Calculated properties

Ag₂₀Au₁₅Sn (Pmm2, #25) was studied in r²SCAN, where its enthalpy of formation equals -0.06 eV per atom.
Mn₇Sb₁₀O₁₈Br₈ (P1̄, #2) was studied in r2SCAN+U+rVV10, where its cell volume per atom equals 19.3 A^3/atom. In the lab, it shows a volume of 19.50 Å³/atom (293 K, diffraction).
the rutile stannic oxide(110) surface was studied in DD-RSH-CAM, as a correction to r2SCAN, where its ionisation energy (DD-RSH-CAM) equals 10.24 eV and its DD-RSH-CAM electron affinity equals 6.10 eV. In experiments on SnO2 (P42/mnm), the ionisation energy is 8.6 eV and the electron affinity is 4.8 eV.
the Ni₂ZnGe₂(011̄1) surface (P3̄m1, #164) (NSP calculation) was studied in r²SCAN, where its electron work function equals 4.59 eV.
Within r²SCAN, UTc₂Ni (I4/mmm, #139) is found to have a ρ of 13.50 g cm⁻³, an energy above the lowest-energy combination of other phases of 242 meV/atom, a cohesive energy of the solid of 5.59 eV per atom and a DOS at EF of 1.28 per eV per atom.
the Y₂Cu₂In(211) surface (P4/mbm, #127) was studied in r²SCAN, where its electron work function equals 3.50 eV.
Within HSE, Te2O5 (P21) is found to have a calculated electronic band gap of 3.25 eV.
Sc₁₀Ge₃Te₃ (P6̄2m, #189) was studied in r2SCAN+rVV10, where its enthalpy of formation equals -0.95 eV per atom.
Sc5SeS4 (R-3m) was studied in GGA-PBEsol, where its enthalpy of formation equals -1.95 eV per atom.
Within r2SCAN0, Ba₂₄Sr₁₁LuO₃₆ (Pmmm, #47) (NSP calculation) is found to have a calculated electronic band gap of 0.00 eV.
Within r²SCAN, W₄Mo₅ (I4/mmm, #139) is found to have a calculated electronic band gap of 0.00 eV.
Mn7Fe3 (P21) was studied in r²SCAN, where its bulk elastic modulus equals 81 GPa.
Within r²SCAN, CaMgTi₂O₆ (P4₂mc, #105) is found to have a ρ of 4.03 g cm⁻³ and a cohesive energy of the solid of 6.34 eV per atom.
LaNi₅P₃ (Cmcm, #63) was studied in r²SCAN, where its enthalpy of formation equals -0.86 eV per atom.
Within r²SCAN, a (110)-oriented surface of PdSi (palladium monosilicide) (P2₁3, #198) is found to have a surface energy of 0.53 J/m2.
Within r²SCAN, Ra₃Zr₂O₇ (I4/mmm, #139) is found to have a modulus of rigidity (G) of 62 GPa and a Young modulus of 159 GPa.
Within r²SCAN, La₃In₄Ge (I4/mcm, #140) is found to have an enthalpy of formation of -0.73 eV per atom.
Within r2SCAN+rVV10, Pd4Zn (R-3m) is found to have an enthalpy of formation of -0.21 eV per atom.
the WPt(111) surface (Fd3̄m, #227) was studied in RPBE, where its N adsorption energy (RPBE) equals -2.11 eV.
HoMgCd (P-62m) was studied in r²SCAN, where its ρ equals 6.82 g cm⁻³, its energy above the lowest-energy combination of other phases equals -11 meV/atom and its DOS at EF equals 0.73 per eV per atom.
Zn6VO4(PO4)3 (P1) was studied in r²SCAN, where its ρ equals 3.91 g cm⁻³, its energy above the lowest-energy combination of other phases equals 5 meV/atom and its cohesive energy of the solid equals 4.77 eV per atom.
Within HSE, Cu₂CdGeTe₃S (Cm, #8) is found to have a calculated electronic band gap of 0.84 eV.
the Nb₄SiC₂(130) surface (Cmcm, #63) was studied in r²SCAN (remark: on (130), with the saddle 0.34 eV below the gas), where its energy barrier for dissociating gaseous H₂O on the surface (r²SCAN) equals 0.00 eV.
Within r2SCAN+rVV10, AgAl₃As₂Te₂ (Cmm2, #35) is found to have a ρ of 4.71 g cm⁻³, an energy above the lowest-energy combination of other phases of 104 meV/atom and a cohesive energy of the solid of 3.59 eV per atom.